According to r2SCAN meta-GGA, TbCuSb2 (P4/nmm) has a volume per atom of 22.9 Å^3/atom. Experimentally, it has a volume of 22.33 Å³/atom (diffraction).

At the HSE06 hybrid DFT level, BaNaSeF (P4/nmm) shows a volume per atom of 24.3 Å^3/atom.

At the EAM (force field) level, intermetallic Cu5CoPt2Ni6 (Cm, #8) shows a volume per atom of 11.5 Å^3/atom.

At the DFT (PBEsol) level, Ca2Pd2Bi (C2/c) shows a volume per atom of 22.8 Å^3/atom.

At the SevenNet-l3i5+D3(BJ) (machine-learned potential) level, GeSeS (Pc, #7) shows a volume per atom of 24.7 Å^3/atom.

According to r2SCAN meta-GGA, intermetallic Fe2CoNi4 (I4/mmm, #139) has a volume per atom of 10.9 Å^3/atom.

According to r2SCAN meta-GGA, intermetallic Y3Cu2Zn4 (C2/m, #12) has a volume per atom of 19.4 Å^3/atom.

At the PET-OMat-S (machine-learned potential) level, Co3AgCu2 (P3m1) shows a volume per atom of 12.4 Å^3/atom.

According to DFT (PBEsol), intermetallic V2W7 (P-3m1, #164) has a volume per atom of 15.1 Å^3/atom.

According to PET-MAD-S 1.6 (machine-learned potential), Bi6SbAs3Se4 (P1, #1) has a volume per atom of 30.2 Å^3/atom.

At the r2SCAN meta-GGA level, ordered Zn0.25Cd0.75Te (P-43m, #215) shows a volume per atom of 33.5 Å^3/atom.

According to r2SCAN meta-GGA, magnesium ruthenium hydride (Mg2RuH6) (Fm-3m, #225) has a volume per atom of 8.0 Å^3/atom.

According to r2SCAN meta-GGA, BiZn2Sr2AsF2 (Imma, #74) has a volume per atom of 21.1 Å^3/atom.

At the PET-OMat-S+D3(BJ) (machine-learned potential) level, Hg6CdSeS6 (Imm2, #44) shows a volume per atom of 26.3 Å^3/atom.

At the rVV10 level, Pb4O2SBr2 (C2/m, #12) shows a volume per atom of 26.2 Å^3/atom.

According to PET-OMAD-S (machine-learned potential), pentacopper silicide (Cu5Si) (P-62m, #189) has a volume per atom of 11.4 Å^3/atom.

According to SevenNet-l3i5 (machine-learned potential), Pb4Ru2CaSrO12 (P-1, #2) has a volume per atom of 14.9 Å^3/atom.

According to PET-OMAD-S (machine-learned potential), ordered BaSe0.75Te0.25 (I4/mmm, #139) has a volume per atom of 37.0 Å^3/atom.

At the SevenNet-0 (machine-learned potential) level, SnMg2GeO6 (C2/m, #12) shows a volume per atom of 10.4 Å^3/atom.

According to PET-MAD-S 1.6 (machine-learned potential), lanthanum palladium platinum germanide (La6PdPt3Ge4) (C2, #5) has a volume per atom of 25.3 Å^3/atom.

According to r2SCAN meta-GGA, intermetallic Y2PtAl (P4/mmm, #123) has a volume per atom of 22.3 Å^3/atom.

According to r2SCAN meta-GGA, intermetallic Mo3Co3Al2 (R32, #155) has a volume per atom of 13.2 Å^3/atom.

At the DFT-LDA level, ZrSiS4 (P2/m, #10) shows a volume per atom of 19.0 Å^3/atom.

At the HSE06 hybrid DFT level, titanium palladium oxide (TiPd2O6) (P-31m, #162) shows a volume per atom of 10.2 Å^3/atom.